Simulation summary

Sc2V3Si4 (space group P41212, no. 92) / DFT (r2SCAN) / cell volume per atom 14.8 Å³/atom
BaRh2Ge2 (space group I4/mmm, no. 139) / DFT (r2SCAN) / cell volume per atom 21.4 Å³/atom
LiV2O6H (space group P2/c, no. 13) / r2SCAN+rVV10 / cell volume per atom 10.0 Å³/atom
CsCu3S2 (space group P-3m1, no. 164) / hybrid DFT (HSE06) / cell volume per atom 28.9 Å³/atom
Ba3SiO (space group R-3c) / hybrid DFT (HSE06) / cell volume per atom 30.7 Å³/atom
K3BC2N2 (space group Cm, no. 8) / DFT (r2SCAN) / cell volume per atom 21.0 Å³/atom
Rb2TlGe3F9 (space group P3c1) / DFT (r2SCAN) / cell volume per atom 20.2 Å³/atom
HfPdAu2 (space group Pmn21, no. 31) / DFT (r2SCAN) / cell volume per atom 17.1 Å³/atom
WTe2 (space group P63/mmc) / HSE06+D3 / cell volume per atom 23.0 Å³/atom
CdI2-type Zn(OH)2 / r2SCAN+D4 / cell volume per atom 8.0 Å³/atom; vs measured: Zn(OH)2 (P212121): volume = 10.72 Å³/atom (298 K, diffraction)
Zr6NiBi2 (space group P-62m, no. 189) / DFT (r2SCAN) / cell volume per atom 22.2 Å³/atom
CaAlSiH (space group P3m1, no. 156) / r2SCAN+rVV10 / cell volume per atom 17.2 Å³/atom
LaOBr (space group P4/nmm, no. 129) / DFT (PBEsol) / cell volume per atom 20.7 Å³/atom; vs measured: volume = 21.31 Å³/atom (diffraction)
ThPaPt2 (space group P21/c) / DFT (r2SCAN) / cell volume per atom 23.4 Å³/atom
LiMgPS4 (space group I-4, no. 82) / DFT (r2SCAN) / cell volume per atom 22.8 Å³/atom
Cd(OH)Cl (space group P63mc, no. 186) / r2SCAN+D4 / cell volume per atom 14.8 Å³/atom; vs measured: volume = 14.87 Å³/atom (diffraction)
Na2Ba4O3 (space group C222) / DFT (r2SCAN) / cell volume per atom 39.0 Å³/atom
V-phase Sc2AlSi2 / DFT (r2SCAN) / cell volume per atom 17.3 Å³/atom
KSbTe2 (space group Fd-3m) / r2SCAN+rVV10 / cell volume per atom 34.8 Å³/atom
LiTi2(PO4)3 (space group R-3c, no. 167) / r2SCAN+rVV10 / cell volume per atom 12.1 Å³/atom; vs measured: volume = 12.11 Å³/atom (diffraction)
TeSe5 (space group P2) / optB86b-vdW / cell volume per atom 26.5 Å³/atom
CsRb3PtH4 (space group I4mm, no. 107) / r2SCAN+rVV10 / cell volume per atom 25.2 Å³/atom
cubic SrGeO3 / DFT (r2SCAN) / cell volume per atom 11.0 Å³/atom; vs measured: SrGeO3 (C2/c): volume = 15.91 Å³/atom (293 K, diffraction)
InI3 (space group P21/c) / r2SCAN+rVV10 / cell volume per atom 42.9 Å³/atom